GaAlSbAs [Cm] was studied in DFT (LDA), where its electron band mass equals 0.03 mₑ.
Within DFT-PBEsol, the (11-20) surface of Ga2BAs3 [P3m1] (7.7 Å film) (remark: doubtful: it includes the strain energy of another functional's geometry) is found to have a specific surface energy of 0.52 J/m².
Within DFT-HSE06, a freestanding sheet of CdCl2-type cobalt chloride (4-layer slab) is found to have a total magnetic moment per atom of 1.00 μB/atom.
Within DFT-PBEsol, the YAlN2 (11-20) surface [P3m1] (3.5-Å-thick slab) is found to have a specific surface energy of 1.00 J/m².
A Se dopant on a P site in ordered AlP0.25As0.75 [R3m] (substituted fraction x = 1/4) was studied in DFT-r2SCAN (remark: doubtful), where its total magnetic moment per cell equals 0.333 μ_B and its max. atomic spin moment m_s equals 0.011 μ_B.
PtSSe [P3m1] was studied in PBE+D3(BJ), where its a equals 3.675 angstrom and its lattice parameter c equals 23.62 angstrom.
ordered SnS1.5Se0.5 [Ima2] was studied in DFT-PBE, where its a equals 7.616 angstrom, its length of lattice vector b equals 10.65 angstrom and its lattice parameter c equals 7.490 angstrom.
Within DFT-PBE, a Bi dopant on a Te site (site 2 of 3) in Cd5HgS3Te3 [P3m1] (Bi doping level: 11.1%) (remark: doubtful: the moment doesn't fit the electron count, so bands are partly filled on this k-mesh) is found to have a total magnetic moment per cell of 0.696 μ_B and a max. atomic spin moment m_s of 0.170 μ_B.
Within DFT-PBEsol, a neutral B vacancy in AlB2-type CrB2 [P6/mmm] (24-atom cell, B-rich) is found to have an E_f of 0.06 eV.
CoIrSi2 [Pmn21] was studied in DFT-PBEsol, where its heat of formation equals -0.65 eV atom⁻¹.
the Cd2NF (11-20) surface [R-3m] (6.9-Å-thick slab) was studied in DFT-PBEsol (remark: doubtful), where its mean density of states in a window of roughly ±0.2 eV centred on E_F equals 0.185 states/eV per atom.
Within LAK, CaMgF4 [Cmmm] (remark: doubtful: it includes the strain energy of another functional's geometry) is found to have a heat of formation of -4.06 eV atom⁻¹.
Within DFT-PBE, a Pb dopant on an Al site in InAlO3 [R32] (substituted fraction x = 1/8) is found to have an a of 5.311 angstrom, a lattice parameter c of 13.93 angstrom, an average nearest-neighbor distance at the 6-coordinate dopant site of 2.312 angstrom and a volume change per atom of 3.941 %.
The neutral Ge vacancy (site 2 of 2) in ordered Ge0.75Si0.25O2 [P2/m] (vs. pure elements, 48 atoms/cell) was studied in SevenNet-l3i5 (machine-learned potential), where its E_f equals 11.24 eV.
Within PBE0@PBE, WSSe [P-3m1] is found to have a calculated band gap E_g of 1.96 eV. Experimentally, WSSe (P3m1) has an optical gap of 1.89 eV (film, 1 layer, 4 K, reflectance contrast and photoluminescence).
Y3NbO7 [Cmcm] was studied in DFT-PBE, where its V/N equals 13.4 Å³ per atom.